DFT results

| compound | symmetry | system | functional | remark | maximum zone-center phonon frequency (no LO-TO splitting) [1/cm] | observed |
|---|---|---|---|---|---|---|
| orthorhombic YWO₄ | Cmmm, #65 | -2% biaxial strain in the (001) plane | HSE | without LO-TO splitting | 854 | - |
| tetragonal PtNi₂Co₃ | P4/mmm, #123 | on the lattice of PtNi2Al3 | PET-OMat-S (machine-learned potential) | without LO-TO splitting | 204 | - |
| monoclinic Ge₄Sn₂S₄TeSe | Cm, #8 | -1.5% biaxial strain in the (001) plane | GGA-PBEsol | without LO-TO splitting | 249 | - |
| tetragonal CaB₂C₂ | I4/mcm, #140 | - | PET-OMAD-S (machine-learned potential) | without LO-TO splitting | 1308 | - |
| LaTiN2 | R-3m | - | r²SCAN | without LO-TO splitting | 578 | - |
| tetragonal Nb₂Co | I4/mcm, #140 | +3% biaxial strain in the (110) plane, other dimensions held | GGA-PBEsol | without LO-TO splitting | 277 | - |
| hexagonal RbY₂TlS₄ | P6̄m2, #187 | - | BEEF-vdW | without LO-TO splitting | 300 | - |
| rhombohedral vanadium diboride | R3̄m, #166 | +1.6% uniaxial strain along [0001] | SevenNet-0 (machine-learned potential) | without LO-TO splitting | 972 | - |
| rhombohedral ordered CdSe₀.₆Te₀.₄ | R3m, #160 | +1.5% uniaxial strain along [0001] | MACE-MPA-0 (machine-learned potential) | without LO-TO splitting | 176 | - |
| monoclinic TiVSi₂ | P2/m, #10 | - | GGA-PBEsol | without LO-TO splitting | 392 | - |
| tetragonal NbNi₂Cu | I4/mmm, #139 | - | HSE | without LO-TO splitting | 240 | - |
| rhombohedral ordered Sc₀.₂₅In₀.₅Al₀.₂₅N | R3̄m, #166 | - | GGA-PBEsol | without LO-TO splitting | 633 | - |
| rhombohedral Sr₄SnSe₅ | R3̄m, #166 | - | PET-MAD-S 1.6 (machine-learned potential) | without LO-TO splitting | 202 | - |
| monoclinic In₂GaAlP₃Bi | Cm, #8 | - | DFT-LDA | without LO-TO splitting | 385 | - |
| tetragonal LaScGa₂ | P4/mmm, #123 | -1% uniaxial strain along [001] | GGA-PBEsol | without LO-TO splitting | 202 | - |
| Ba10CaLa | I4/mmm | +2% biaxial strain in the (100) plane, other dimensions held | r²SCAN | without LO-TO splitting | 106 | - |
| tetragonal PoAlGaS₄ | I4̄, #82 | - | GGA-PBEsol | without LO-TO splitting | 462 | - |
| cubic ScZrW₄ | F4̄3m, #216 | -1.5% biaxial strain in the (111) plane | GGA-PBEsol | without LO-TO splitting | 272 | - |
| hexagonal TaRhCo | P6₃/mmc, #194 | -1.5% biaxial strain in the (0001) plane | r²SCAN | without LO-TO splitting | 252 | - |
| Be3HgS3Se | P3m1 | - | HSE | without LO-TO splitting | 645 | - |
| scheelite-type calcium molybdate | I4₁/a, #88 | -1% biaxial strain in the (001) plane | GGA-PBEsol | without LO-TO splitting | 883 | unstrained CaMoO4 (scheelite, I41/a): highest zone-centre phonon 880 cm⁻¹ (powder, Raman) |
| ZrTi2Pt3Si3 | P3m1 | -2% biaxial strain in the (0001) plane | GGA-PBEsol | without LO-TO splitting | 330 | - |
| orthorhombic Zr₂TiPt₃GeSi₂ | Imm2, #44 | +1.5% shear strain between [010] and [001] | r²SCAN | without LO-TO splitting | 339 | - |
| trigonal LaZrSbO₆ | P312, #149 | - | r²SCAN | without LO-TO splitting | 658 | - |
| trigonal CaRhO₆I | P312, #149 | - | GGA-PBEsol | without LO-TO splitting | 655 | - |
| tetragonal BeCdGe₂As₄ | I4̄, #82 | -2% uniaxial strain along [001] | GGA-PBEsol | without LO-TO splitting | 481 | - |
| tetragonal Cd₃SnSeTe₃ | P4/mmm, #123 | - | r²SCAN | without LO-TO splitting | 150 | - |
| rhombohedral ScInSb₂Se₆ | R3m, #160 | - | DFT-LDA | without LO-TO splitting | 264 | - |
| monoclinic ordered AuAlSe₁.₅S₀.₅ | Pm, #6 | - | HSE06+D3 | without LO-TO splitting | 472 | - |
| Co4Zn | I4/m | at 12 GPa | GGA-PBEsol | without LO-TO splitting | 302 | - |
| tetragonal Co₂VSi₃ | P4̄m2, #115 | - | HSE | without LO-TO splitting | 412 | - |
| trigonal Ti₃VC₂Ga₂ | P3m1, #156 | - | MACE-MPA-0 (machine-learned potential) | without LO-TO splitting | 571 | - |